Computed values

Q: What does DFT-PBEsol give for CuScS2 [P3m1]?
A: The bulk elastic modulus is 97 GPa.

Task: estimate the DFT-PBEsol result for TlAl3Au4Ti4 [P-43m].
Answer: bulk elastic modulus 126 GPa

Q: What does PET-OMat-S (machine-learned potential) give for Rh4Ru4Mn4Si3Ge [P-43m]?
A: The bulk elastic modulus is 214 GPa.

Q: What does SG4 give for FeMgRb2H6 [P-3m1]?
A: The bulk elastic modulus is 21 GPa.

Q: What does DFT-PBEsol give for CuSrBaAsO [Pm]?
A: The bulk elastic modulus is 59 GPa.

Q: What does DFT (r2SCAN) give for Ni4SrO8 [R-3m] (remark: doubtful: the cell is unstable against strain in DFT)?
A: The bulk elastic modulus is 102 GPa.

Task: estimate the DFT-PBEsol result for Al3AuY4 [P4/mmm].
Answer: bulk elastic modulus 73 GPa

Task: estimate the PET-OMat-S (machine-learned potential) result for ZrTi3Mo4Ge4 [Pm].
Answer: bulk elastic modulus 168 GPa

Q: What does MACE-MPA-0 (machine-learned potential) give for Y2Ba2O5 [C2/m]?
A: The bulk elastic modulus is 97 GPa.

Task: estimate the SevenNet-0 (machine-learned potential) result for Pt3Ti2ZrSi3 [P3m1].
Answer: bulk elastic modulus 154 GPa

Task: estimate the MACE-MPA-0 (machine-learned potential) result for Zn8AuCd3Ca4 [Cm].
Answer: bulk elastic modulus 45 GPa

Q: What does SevenNet-l3i5 (machine-learned potential) give for Zn2AgY3Mg3 [P-62m] (remark: doubtful: it relaxed to a cell whose proportions differ from the given one's by over 8%)?
A: The bulk elastic modulus is 55 GPa.

Task: estimate the PET-OMat-S (machine-learned potential) result for In2AuYb [Cmcm].
Answer: bulk elastic modulus 76 GPa

Task: estimate the PET-OMAD-S+D3(BJ) (machine-learned potential) result for rhombohedral BiI3 [R-3].
Answer: bulk elastic modulus 17 GPa
In experiments on it, the bulk modulus is 14 GPa (trigonal layered R-3, synchrotron XRD in diamond anvil cell).

Task: estimate the PET-OMAD-S (machine-learned potential) result for tetragonal CuSrO2.
Answer: bulk elastic modulus 119 GPa

Q: What does DFT-PBEsol give for Cd4BeS5 [I-4]?
A: The bulk elastic modulus is 67 GPa.

Task: estimate the DFT-PBEsol result for CaAuZn3 [Cmcm].
Answer: bulk elastic modulus 73 GPa

Task: estimate the PET-MAD-S 1.6 (machine-learned potential) result for Ga2Au2Y [P4/nmm].
Answer: bulk elastic modulus 106 GPa

Task: estimate the DFT-PBEsol result for Si2GeO6 [C2].
Answer: bulk elastic modulus 35 GPa

Task: estimate the PET-OMat-S (machine-learned potential) result for Li4Rb3KTe4 [I4mm].
Answer: bulk elastic modulus 18 GPa

Task: estimate the PET-MAD-S 1.6 (machine-learned potential) result for Au2Mg2Ba2SiGe3 [C2].
Answer: bulk elastic modulus 61 GPa

Task: estimate the DFT-PBEsol result for Sn5AuSb4 [I4/mmm].
Answer: bulk elastic modulus 62 GPa

Q: What does PET-MAD-S 1.6 (machine-learned potential) give for InCa4Sb [P4/mmm]?
A: The bulk elastic modulus is 32 GPa.

Task: estimate the MACE-MPA-0 (machine-learned potential) result for ZrCaAs2O8 [C2/m].
Answer: bulk elastic modulus 58 GPa

Task: estimate the MACE-MPA-0 (machine-learned potential) result for PbSn3Mn2 [Fmm2].
Answer: bulk elastic modulus 46 GPa

Task: estimate the DFT (r2SCAN) result for Au2Pt3Cr3 [Cmmm] (remark: not the ground state).
Answer: bulk elastic modulus 173 GPa

Q: What does PET-OMat-S (machine-learned potential) give for Y2CsBr7 [Cmmm]?
A: The bulk elastic modulus is 25 GPa.

Q: What does DFT (r2SCAN) give for MnCo4Al5 [P4/mmm] (remark: doubtful)?
A: The bulk elastic modulus is 152 GPa.

Q: What does r²SCAN+rVV10 give for Mo2STe3 [Pmn21]?
A: The bulk elastic modulus is 41 GPa.

Task: estimate the MACE-MPA-0 (machine-learned potential) result for Au3PdHf2 [P4mm].
Answer: bulk elastic modulus 171 GPa

Q: What does DFT-PBEsol give for ZnPd2Y3 [P-3m1]?
A: The bulk elastic modulus is 88 GPa.

Q: What does MACE-MPA-0 (machine-learned potential) give for NiCo2Fe [P3m1]?
A: The bulk elastic modulus is 176 GPa.